crystal, symmetry, case, theory, result, lab value
Ca₂FeOsO₆, Cm, -, r²SCAN+U, net magnetic moment μ 0.00 μB/atom, -
BePt₂S₃, I-4m2, carriers: both, "HSE06 with spin-orbit coupling where it matters, averaged at 300 K, over all directions", average hole effective mass (HSE06) 1.01 m₀, -
CuCdBS₃, Cc, -, DFT-r2SCAN, ε_elec from r2SCAN 7.79, -
InSe2, C2/m, (001) surface, r²SCAN+rVV10, ionisation energy 5.90 eV, -
Ga3AlN4, I-42m, -, DFT-HSE06, computed direct band gap 3.62 eV; computed E_g^SOC 3.61 eV, "Al0.25Ga0.75N (alloy, amorphous): optical gap 4.1 eV (film, from transmission cutoff near 300 nm, UV-visible transmission); Ga3AlN4 (alloy, P63mc): band gap 3.95 eV (film, 106 nm, 300 K, spectroscopic ellipsometry)"
In2Se3, P21, -, r²SCAN+rVV10, shear modulus G 15 GPa; Young's modulus 40 GPa, -
NF₃(21-30) surface, P6₃mc, -, r²SCAN+rVV10, surface energy per unit area 0.08 J m⁻², -
Na3AlF6, R3, -, DFT-r2SCAN, shear modulus G 28 GPa; Young's modulus 71 GPa, "Na3AlF6 (P21/c): shear modulus 27 GPa (polycrystal, 99.5% dense, resonance frequency and static compression), Young's modulus 68 GPa (polycrystal, 99.5% dense, resonance frequency and static compression)"